Formula & Symmetry & Case & Method & Theoretical energy band gap [eV] & experiment \\
\hline
(0001) Ru$_3$Re surface & P6$_3$/mmc & film thickness 8.7 Å & DFT-PBEsol & 0.0 & - \\
Nb3WSi8 & Immm & (010) surface, 12.2 Å film & r2SCAN+SOC & 0.0 & - \\
(11-20) SnSi$_2$ surface & P3m1 & H-terminated 4.1 Å slab & DFT-PBEsol & 2.0 & - \\
Nb$_5$Se$_2$S$_2$ & C2/m & - & WC & 0.0 & - \\
InAl$_3$ & Pm-3m & - & DFT-PBE & 0.0 & - \\
AgCu$_3$O$_2$ & R-3m & - & DFT-HSE06 & 1.8 & - \\
(001) sodium tetraselenophosphate surface & P-42$_1$c & film thickness 11.2 Å & PBE0@PBE & 3.2 & - \\
BiSbSeTe2 & C2/m & sheet, 1 layer & HSE06@PBE & 1.2 & - \\
(010) MoWSi$_4$ surface & P2$_1$/m & film thickness 9.0 Å & rSCAN & 0.0 & - \\
indium & - & (0001)-cut slab, thickness ~14 Å, Ag replacing the outermost In atoms & DFT (LDA) & 0.0 & - \\
(11-20) wurtzite aluminum phosphide surface & - & film thickness 7.8 Å & PBEsol+D3(BJ) & 1.9 & bulk AlP (F-43m): band gap 2.45 eV (300 K, indirect absorption edge) \\
corundum-type In2O3 & R-3c & (0001) surface, 9.8 Å film & HSE06@PBE & 2.6 & bulk In2O3 (corundum (α), R-3c): optical gap 3.7 eV \\
cubic barium zirconate & - & - & DFT-PBE & 3.2 & band gap 5.02 eV (powder, diffuse reflectance) \\
Hf$_2$AsO$_2$Cl & P2$_1$ & - & PBEsol0 & 2.5 & - \\
Rb$_{12}$IClBr$_{10}$ & C2/m & - & DFT-r2SCAN & 4.5 & - \\
(111) Co$_3$Fe surface & Pm-3m & film thickness 4.0 Å & vdW-DF-cx & 0.0 & - \\